HSE06@PBE run on trigonal Al1 Ga3 N4 (P3m1), uniaxial [0001] strain of +1% finished: calculated E_gap = 3.3 eV; vs measured: Al0.25Ga0.75N (alloy, amorphous): optical gap 4.1 eV (film, from transmission cutoff near 300 nm, UV-visible transmission)
revPBE run on monoclinic K2 N2 O3 S3 (Pm) (remark: doubtful) finished: direction-averaged hole mass mh (harmonic mean) = 5.309 mₑ
HSE run on orthorhombic Al1 As2 Ga1 (C222), +3% (010) biaxial strain finished: calculated Eg^dir = 1.286 eV
GGA-PBE run on cubic N1 Ni4 (P-43m), +2% (001) biaxial strain finished: V/N = 11 Å3/atom
rSCAN run on hexagonal P1 Sn1 Ti2 (P63/mmc), cell parameters taken from Ti2BSn finished: mean density of states in a window of roughly ±0.2 eV centred on EF = 0.620 states/eV per atom
PET-OMat-S (machine-learned potential) run on trigonal Cd3 Hg3 S5 Te1 (P3m1) finished: V/N = 28 Å3/atom
DFT-LDA run on trigonal Br6 Rh1 Ru1 (P-31m) (remark: doubtful: the smearing may have much effect on the result) finished: net magnetization = 0.0 μB/atom
PBE+D3(BJ) run on 1T-SnSSe finished: V/N = 24 Å3/atom
WC run on MgZnO2 (R-3m) finished: calculated Eg^dir = 2.961 eV; vs measured: MgZnO2 (alloy, P63mc): band gap 4.5 eV (film)
r2SCAN+rVV10 run on cubic In4 P1 Sb3 (P-43m) finished: calculated E_gap = 0.0 eV
GGA-PBEsol run on rhombohedral Cl2 Cs1 K1 (R-3m), +1% (0001) biaxial strain finished: calculated E_gap = 4.9 eV
HSE06@PBE run on monoclinic Pt1 S4 Sn1 (P2/m), +1% (100) biaxial strain finished: calculated E_gap = 1.1 eV